Calculated properties

crystal, symmetry, case, functional, computed minimum direct band gap [eV], expt.
Cd1 F2, P42/mnm, -, revPBE, 3.134, Cd1 F2 (Fm-3m): smallest direct gap = 8.4 eV
B1 NaH, -, uniaxial strain ε = -1.2% along [001], HSE06@PBE, 5.833, -